DFT results

Crystal; Space group; Case; Theory; Result; experimental value
trigonal InNaB2C2; P-3m1, trigonal; under 6 GPa pressure; LDA; electronic density of states near the Fermi level (within about 0.2 eV) 0.212 states/eV per atom; -
zinc-blende CdS; -; biaxial ε∥ = +1%, (001) plane; Stillinger-Weber (force field); "strain energy per atom 1.814 meV/atom; mean in-plane stress σ∥ (positive = tensile) 1.155 GPa"; -
tetragonal HgK2O2; I4/mmm, tetragonal; +0.5% strain applied along the [110] axis; GGA-PBEsol; mean atomic volume 21.2 Å³ per atom; unstrained HgK2O2 (I4/mmm): volume = 21.42 Å³/atom (diffraction)
LaNiHgSi; Cmmm; +2% biaxial strain in the (001) plane; PET-OMat-S (machine-learned potential); "strain energy per atom 6.327 meV/atom; mean in-plane stress σ∥ (positive = tensile) 2.264 GPa"; -
alpha-BeCl2; Ibam; -; PET-OMat-S+D3(BJ) (machine-learned potential); mean atomic volume 21.9 Å³ per atom; volume = 22.58 Å³/atom (diffraction)
cubic PdNi3; Fm-3m, cubic; under 4 GPa pressure; LDA; "electronic density of states near the Fermi level (within about 0.2 eV) 1.850 states/eV per atom; degree of spin polarisation around EF -46.22 %; max. atomic spin moment ms 0.542 μ_B"; -
rhombohedral Ag4AsH; R-3m, rhombohedral; -; GGA-PBEsol; formation enthalpy 0.26 eV/atom; -
orthorhombic NbTaAsP; Imm2, orthorhombic; biaxial ε∥ = +2.4%, (001) plane; GGA-PBE; "electronic density of states near the Fermi level (within about 0.2 eV) 0.184 states/eV per atom; strain energy per atom 19.56 meV/atom; mean in-plane stress σ∥ (positive = tensile) 7.728 GPa"; -
trigonal GaIn5Te2Se4; P3m1, trigonal; +0.5% strain applied along the [11-20] axis; PET-OMat-S+D3(BJ) (machine-learned potential); mean atomic volume 30.4 Å³ per atom; -
tetragonal Cr2Nb2CN; P4mm, tetragonal; biaxial ε∥ = -0.75%, (001) plane; r²SCAN; mean atomic volume 11.2 Å³ per atom; -
triclinic Mo2GaLiO8; P-1, triclinic; biaxial ε∥ = -1.2%, (010) plane; HSE06; calculated band gap Eg 4.90 eV; -
rhombohedral Al3GaP3As; R3m, rhombohedral; +1% strain applied along the [0001] axis; GFN1-xTB (tight binding); "strain energy per atom 0.787 meV/atom; σ (uniaxial, tension positive) 1.144 GPa"; -